{"formula": "TiWO5", "sg": "Amm2", "xc": "GGA-PBE", "atomic volume [Å³ per atom]": 13.3}
{"formula": "WSSe", "sg": "P-6m2", "case": "at 4.5 GPa", "xc": "r²SCAN+rVV10+SOC", "atomic volume [Å³ per atom]": 18.0}
{"formula": "hcp Y", "sg": "P63/mmc", "case": "at 8 GPa", "xc": "DFT-LDA", "atomic volume [Å³ per atom]": 25.9, "lab value": "Y (P63/mmc) at ambient pressure: volume 33.18 Å³/atom (diffraction)"}
{"formula": "silicon dioxide (SiO2)", "sg": "Fd-3m", "case": "under uniaxial strain of +1.2% in the [001] direction", "xc": "PET-OMat-S (machine-learned potential)", "atomic volume [Å³ per atom]": 17.3, "lab value": "unstrained SiO2 (Fd-3m): volume 15.04 Å³/atom (diffraction)"}
{"formula": "SmNdMn4Ge4", "sg": "P4/mmm", "xc": "GGA-PBE", "atomic volume [Å³ per atom]": 17.5}
{"formula": "HfTi2Si2", "sg": "I4/mmm", "case": "biaxially strained by -1.2% in the (110) plane", "xc": "GGA-PBE", "atomic volume [Å³ per atom]": 16.3}
{"formula": "ordered Sc0.5In0.25Al0.25N", "sg": "R-3m", "case": "under uniaxial strain of -2% in the [0001] direction", "xc": "GGA-PBEsol", "atomic volume [Å³ per atom]": 10.7}
{"formula": "ZrNbN2", "sg": "P-6m2", "case": "biaxially strained by -1.5% in the (0001) plane", "xc": "r²SCAN", "atomic volume [Å³ per atom]": 11.0}
{"formula": "copper magnesium tin sulfide (Cu2MgSnS4)", "sg": "P-3m1", "case": "at 2 GPa", "xc": "GGA-PBE", "atomic volume [Å³ per atom]": 22.2}
{"formula": "Li2WCr3O8", "sg": "Cmc2_1", "xc": "PBE+U", "atomic volume [Å³ per atom]": 10.6}
{"formula": "AuAg8In2Sb", "sg": "Amm2", "case": "+1.6% biaxial strain in the (001) plane", "xc": "GGA-PBEsol", "atomic volume [Å³ per atom]": 18.5}
{"formula": "InGa2Al3As6", "sg": "Pm", "xc": "GGA-PBEsol", "atomic volume [Å³ per atom]": 23.6}
{"formula": "NbSn2Te6", "sg": "C2/m", "xc": "PET-OMat-S (machine-learned potential)", "atomic volume [Å³ per atom]": 31.4}
{"formula": "wurtzite beryllium selenide", "xc": "GGA-PBEsol", "atomic volume [Å³ per atom]": 16.9}
{"formula": "ordered Hf0.25Ti0.75Si", "sg": "P2_1/m", "xc": "MACE-MPA-0 (machine-learned potential)", "atomic volume [Å³ per atom]": 15.4}
{"formula": "aluminium tantalate (AlTaO4)", "sg": "C2/m", "case": "P-1 ordered phase, 65% dissimilar pairs", "xc": "MACE-MPA-0 (machine-learned potential)", "atomic volume [Å³ per atom]": 12.9, "lab value": "AlTaO4 (Pbcn): volume 10.06 Å³/atom (diffraction)"}